monoclinic CH4N2S (thiourea) (space group P21/c, #14)
functional: HSE06+D3
b-axis length: 7.036 Å
unit cell dimension c: 13.22 Å
mass density: 1.329 g/cm³
mean nearest-neighbor separation: 1.141 Å
angle β between the conventional lattice vectors a and c: 96.57 degrees
shortest S–neighbor distance in the first coordination shell: 1.624 Å
experiment: a = 4.237, b = 7.145, c = 13.009 Å (300 K, synchrotron X-ray powder diffraction, on the paper's own axes), density 1300 kg/m³, or 1.3 g/cm³ (293 K)

orthorhombic MoCoGe (space group Pnma, #62)
functional: r2SCAN
remark: doubtful
b-axis length: 3.688 Å

triclinic C4H10Se (space group P1, #1), +1% isotropic strain within the (010) plane
functional: r²SCAN+D3(BJ)
remark: doubtful
b-axis length: 5.273 Å
unit cell dimension c: 10.68 Å

triclinic C7H10O5 (space group P1, #1)
functional: r²SCAN+rVV10
b-axis length: 5.330 Å
mass density: 1.591 g/cm³
mean nearest-neighbor separation: 1.118 Å

carbon dioxide-III (space group Cmce, #64), under an applied pressure of 0.5 GPa
functional: HSE06+D3
remark: doubtful: two programs disagree under rVV10
b-axis length: 4.882 Å
volume change: -5.287 %

β-acetonitrile (MeCN) (space group Cmc21, #36), uniaxial strain ∥ [010]: +1.5%
functional: HSE06+D3
b-axis length: 5.277 Å
unit cell dimension c: 7.721 Å
mass density: 1.120 g/cm³
mean nearest-neighbor separation: 1.112 Å
shortest C–neighbor distance in the first coordination shell: 1.091 Å
longest center-to-vertex distance in the C coordination polyhedron: 1.155 Å
experiment: C2H3N (Cmc21): a = 6.187, b = 5.282, c = 7.887 Å (206 K, diffraction, on the paper's own axes)

monoclinic Pb4Sn3S6Se (space group Cm, #8), uniaxial strain ∥ [010]: -2%
functional: HSE06
b-axis length: 4.104 Å
mass density: 6.563 g/cm³
mean nearest-neighbor separation: 2.793 Å

orthorhombic PbS (lead(II) sulfide) (space group Amm2, #38)
functional: HSE06
remark: doubtful: two programs disagree under PBEsol
b-axis length: 11.02 Å

Sc3Mn2PtGe3 (space group Amm2), no spin
functional: r2SCAN
remark: doubtful
b-axis length: 11.71 Å

monoclinic C2H6Zn (space group P21/c, #14), under an applied pressure of 2 GPa
functional: HSE06+D3
remark: doubtful: two programs disagree under rVV10
b-axis length: 6.599 Å
experiment: C2H6Zn (P21/c): b = 7.497 Å (single crystal, 150 K, single-crystal X-ray diffraction, on the paper's own axes)

monoclinic N (nitrogen) (space group C2/m, #12), under an applied pressure of 1.5 GPa
functional: HSE06+D3
b-axis length: 4.623 Å
unit cell dimension c: 3.423 Å
mass density: 1.334 g/cm³
mean nearest-neighbor separation: 1.101 Å
shortest N–neighbor distance in the first coordination shell: 1.101 Å
longest center-to-vertex distance in the N coordination polyhedron: 1.101 Å
experiment: N2 (solid) at ambient pressure: density 1.026 g/cm³ (solid)

SbNO2F6 (space group Cmmm), at 8 GPa
functional: HSE06+D3
remark: doubtful: two programs disagree under rev-vdW-DF2
b-axis length: 6.276 Å
volume change: -21.51 %
experiment: SbNO2F6 (Cmmm): a = 6.812, b = 7.352, c = 5.566 Å (150 K, X-ray diffraction, on the paper's own axes)